Formula & Symmetry & System & experiment & Method & Volume [Å³ per atom] \\
\hline
Al2S8Zn5 & I-4m2, no. 119 & - & - & r²SCAN & 20.1 \\
GaO24Sc7Y8 & P-1, no. 2 & - & - & r²SCAN0 & 11.9 \\
Ir32O & P-43m, no. 215 & spin-unpolarized & - & r²SCAN & 14.1 \\
SrAgTeF & P4/nmm & - & - & r²SCAN+rVV10 & 22.3 \\
NaO8Rb3Ru2 & P-3m1, no. 164 & - & - & r²SCAN & 17.9 \\
Ge3Te4 & R-3m, no. 166 & - & - & r²SCAN+rVV10 & 27.3 \\
P2STb3 & Immm, no. 71 & - & - & r²SCAN+rVV10 & 22.3 \\
CaIr2P2 & P3221 & - & volume 17.74 Å³/atom (diffraction) & r²SCAN & 17.8 \\